Computed values

Experimentally, Ge (Fd-3m) has a shear modulus of 52 GPa (300 K, sqrt(C44(C11-C12)/2) from single-crystal constants), a Young's modulus of 131.6 GPa (isotropic aggregate from single-crystal elastic data), a C11 of 128.4 GPa (diamond, 298 K), a C12 of 48.26 GPa (diamond, single crystal, 298 K), a C44 of 68 GPa (diamond, 300 K) and a Poisson's ratio of 0.27 (diamond, 300 K). Calculations on diamond-cubic Ge with LDA yield a VRH shear modulus G of 48.54 GPa, a Hill-averaged Young's modulus of 118.7 GPa, an elastic constant C$_{11}$ of 119.1 GPa, an elastic constant C$_{12}$ of 47.39 GPa, an elastic constant C$_{44}$ of 59.43 GPa and a Poisson's ratio (Hill) of 0.223. With LDA, we obtain for a sheet of BN (+2% biaxial strain in its plane) an ionization energy of 6.22 eV. With PBE, we obtain for L12 In$_3$Sc (remark: doubtful) an average DOS within approximately ±0.2 eV of the Fermi level of 0.515 states/eV per atom and an avg. Fermi velocity v$_F$ of 5.756 10⁵ m/s. With PBEsol, we obtain for beta-tridymite SiO$_2$ (P6$_3$/mmc) (+1.2% equibiaxial strain in (0001)) a strain energy of 4.065 meV per atom and a mean in-plane stress σ$_∥$ (positive = tensile) of 3.340 GPa. With PET-OMat-S (machine-learned potential), we obtain for LaB6 (Pm-3m) (+1.5% biaxial strain in the (001) plane) a strain energy of 6.632 meV per atom and a mean in-plane stress σ$_∥$ (positive = tensile) of 6.890 GPa. Calculations on CdI2-type PtSe$_2$ (external pressure of 2 GPa) with TPSS yield an average DOS within approximately ±0.2 eV of the Fermi level of 0.231 states/eV per atom. With PBE, we obtain for monoclinic Pb2Sn2SeSTe2 (Pm) ((001)-plane biaxial strain: +1%) a strain energy of 1.182 meV per atom and a mean in-plane stress σ$_∥$ (positive = tensile) of 0.631 GPa. With r2SCAN, we obtain for LiLa2FeO6 (R-3) (-2.4% biaxial strain in the (0001) plane) a strain perpendicular to the (0001) plane of 1.593 %. With PET-OMAD-S (machine-learned potential), we obtain for SnSi4C5 (P3m1) (-0.8% biaxial strain in the (0001) plane) a strain energy of 2.342 meV per atom and a mean in-plane stress σ$_∥$ (positive = tensile) of -4.084 GPa. Calculations on Ge$_2$SeTe (R$\bar{3}$m) with LDA (remark: doubtful: the gap is so narrow that the bands may be crossed or inverted) yield a computed smallest valence-to-conduction band gap at the same k-point of 0.073 eV. Calculations on Ta$_2$O$_5$ (Cmmm) (-1% equibiaxial strain in (001)) with PET-OMat-S+D3(BJ) (machine-learned potential) yield a strain energy of 5.168 meV per atom and a mean in-plane stress σ$_∥$ (positive = tensile) of -6.095 GPa. Calculations on TiNiSi2 (Pmn21) (-0.8% biaxial strain in the (001) plane) with CHGNet 0.3.0 (machine-learned potential) (remark: doubtful: it relaxed to a cell whose proportions differ from the given one's by over 8%) yield a strain energy of 0.964 meV per atom and a mean in-plane stress σ$_∥$ (positive = tensile) of -1.258 GPa. Calculations on Ti$_2$ZrTaSi$_4$ (Pm) with PBEsol yield a V/N of 15.4 A^3/atom. As measured, WN (phase not stated) has a density of 15940 kg/m³. With PBE, we obtain for WN (P6$_3$mc) a calculated density of 16.00 g/cc, a mean nearest-neighbor separation of 2.170 Å, a lattice constant a of 5.724 Å, a c of 5.788 Å and a mean distance between the tungsten site and the 6 closest atoms of 2.199 Å. Experimentally, unstrained GaV4S8 (F-43m) has a volume of 17.34 Å³/atom (diffraction). With CHGNet 0.3.0 (machine-learned potential), we obtain for GaV$_4$S$_8$ (F$\bar{4}$3m) (under uniaxial strain of +2.4% in the [001] direction) a V/N of 17.7 A^3/atom. Calculations on Mg2CuGeO4 (Cm) (-1.5% uniaxial strain along [001]) with optB88-vdW yield a V/N of 10.6 A^3/atom. With BLYP+D3(BJ), we obtain for MgBa$_2$F$_6$ (P$\bar{3}$m1) (remark: doubtful: it includes the strain energy of another functional's geometry) an enthalpy of formation of -4.03 eV per atom. With SevenNet-l3i5 (machine-learned potential), we obtain for Al$_2$In$_2$Eu (Imm2) (remark: without LO-TO splitting) an ω$_{max}$(Γ) of 285 cm⁻¹. Experiment gives unstrained Cu (Fm-3m) a band gap of 0 eV (a metal, no gap). With LDA (VWN), we obtain for hcp Cu (P63/mmc) (+0.8% biaxial strain in the (0001) plane) a computed band gap of 0.00 eV. Experiment gives unstrained CdS (P63mc) a hole mass of 0.8 m_e (300 K). Calculations on wurtzite CdS (+2.25% shear, axes [11$\bar{2}$0] and [0001]) with PBE yield an orientationally averaged effective hole mass (harmonic average) of 0.346 m_e, a strain energy of 0.609 meV per atom and a shear stress of 0.336 GPa. With revTPSS, we obtain for Cu$_2$NiCo (Imm2) an average DOS within approximately ±0.2 eV of the Fermi level of 0.623 states/eV per atom, an avg. Fermi velocity v$_F$ of 3.782 10⁵ m/s, a spin polarization near E$_F$ of -46.69 % and a largest on-site spin moment of 1.715 μB. With PBEsol, we obtain for AlGa$_2$N$_3$ (P3m1) (+4.5% (0001) biaxial strain, out-of-plane dimension fixed) a strain energy of 61.52 meV per atom and a mean in-plane stress σ$_∥$ (positive = tensile) of 18.04 GPa. In the lab, CdI2 (P63mc) shows a smallest direct gap of 3.8 eV (at an unstated temperature, by optical reflectivity, on a single crystal). With PBE+D3(BJ), we obtain for 2H-CdI$_2$ (P$\bar{3}$m1) a computed smallest valence-to-conduction band gap at the same k-point of 2.531 eV. Calculations on InGa2BN4 (Cm) with PBEsol yield a V/N of 10.8 A^3/atom.